Calculated properties

r2SCAN gives a neutral C vacancy (site 3 of 7) in Ti2Nb3Ta2C7 in Cm (42-atom cell) a density of states within about 0.4 eV of the Fermi level of 0.316 states/eV per atom. AM05 gives orthorhombic GaAl3N2As2 in #35 a density of states within about 0.4 eV of the Fermi level of 0.169 states/eV per atom. r2SCAN predicts that V_Pd^{0} (site 1 of 2) in tetragonal IrPd3 in #139 (32-atom supercell) has a density of states within about 0.4 eV of the Fermi level of 1.405 states/eV per atom. r²SCAN+D3(BJ)-ATM predicts that trigonal Zr3S2Te4 in #156 (remark: doubtful) has a density of states within about 0.4 eV of the Fermi level of 0.191 states/eV per atom. Experiment gives MnCuO2 (triclinic, magnetically ordered, P-1) an ordered moment of 3.05 μB (powder, for Mn, earlier neutron diffraction). rMS-RPBEl predicts that tetragonal MnCuO2 in #98 has a density of states within about 0.4 eV of the Fermi level of 0.457 states/eV per atom, a spin polarisation near the Fermi level of -64.43 % and a largest spin moment on one atom of 3.403 μB. LDA gives W_Nb in tetragonal HfNbMn2 in #123 (substitution level 1/8) a density of states within about 0.4 eV of the Fermi level of 0.843 states/eV per atom, a net spin moment of the cell of 0.050 μB and a largest spin moment on one atom of 0.005 μB. r2SCAN predicts that Ga substituting for Al in Hf2Ta2AlC3 in P63/mmc (12.5% Ga) has a density of states within about 0.4 eV of the Fermi level of 0.241 states/eV per atom. HSE06 gives C_i^{0} in tetragonal Ti2TaFe in #123 (32-atom supercell) a density of states within about 0.4 eV of the Fermi level of 0.467 states/eV per atom. SCAN predicts that monoclinic Ti2CSn in #12 has a density of states within about 0.4 eV of the Fermi level of 0.603 states/eV per atom. PBEsol predicts that V_La^{0} (14-fold site) in tetragonal La5Pd2Au in #140 (32-atom supercell) has a density of states within about 0.4 eV of the Fermi level of 1.155 states/eV per atom. PBEsol gives V_Pd^{0} (site 1 of 3) in rhombohedral Pt3Pd5 in #166 (32-atom supercell) a density of states within about 0.4 eV of the Fermi level of 1.574 states/eV per atom. HSE06 predicts that Ru_Hf^{0} in tetragonal HfRuNiSi2 in #119 (25-atom supercell) has a density of states within about 0.4 eV of the Fermi level of 0.356 states/eV per atom. vdW-DF3-opt2 predicts that tetragonal MoOI4 in #87 has a density of states within about 0.4 eV of the Fermi level of 0.572 states/eV per atom. PBEsol predicts that Zn_Pt (site 1 of 4) in tetragonal WPt9In2 in #123 (x_Zn = 2.78%) has a density of states within about 0.4 eV of the Fermi level of 0.491 states/eV per atom. Measurements on Co2B (I4/mcm) find an ordered moment of 0.81 μB (single crystal, for Co, magnetometry). SOGGA11 gives Co2B in I4/mcm a density of states within about 0.4 eV of the Fermi level of 1.139 states/eV per atom, a spin polarisation near the Fermi level of -46.68 % and a largest spin moment on one atom of 0.924 μB. HSEsol predicts that V_Si^{0} (site 2 of 5) in trigonal Ge4Si5C3 in #156 (48-atom supercell) has a density of states within about 0.4 eV of the Fermi level of 0.129 states/eV per atom. LDA predicts that P substituting for N (3-fold site) in W2N3 in P63/mmc (1 in 24) has a density of states within about 0.4 eV of the Fermi level of 0.374 states/eV per atom. HSE06 gives Zr_Mg^{0} in hexagonal Mg3Hf3Zr in #176 (28-atom supercell) a density of states within about 0.4 eV of the Fermi level of 0.639 states/eV per atom. PBEsol gives tetragonal Sr2NiO3Cl in #129 a density of states within about 0.4 eV of the Fermi level of 0.355 states/eV per atom, a spin polarisation near the Fermi level of 18.44 % and a largest spin moment on one atom of 0.625 μB. r2SCAN predicts that rhombohedral Sc2Ru3Ni in #166 has a density of states within about 0.4 eV of the Fermi level of 0.770 states/eV per atom. r²SCAN+SOC gives V_Pt^{0} (4-fold site) in tetragonal BaPt2As2 in #139 (30-atom supercell) a density of states within about 0.4 eV of the Fermi level of 0.334 states/eV per atom. r²SCAN+SOC gives cubic CaLaAuGe in #216 a density of states within about 0.4 eV of the Fermi level of 0.282 states/eV per atom. HSE12 predicts that tetragonal MgAgZn2 in #119 has a density of states within about 0.4 eV of the Fermi level of 0.194 states/eV per atom. LDA gives Pb_Ru in B2 TiRu in #221 (x_Pb = 25%) a density of states within about 0.4 eV of the Fermi level of 0.884 states/eV per atom.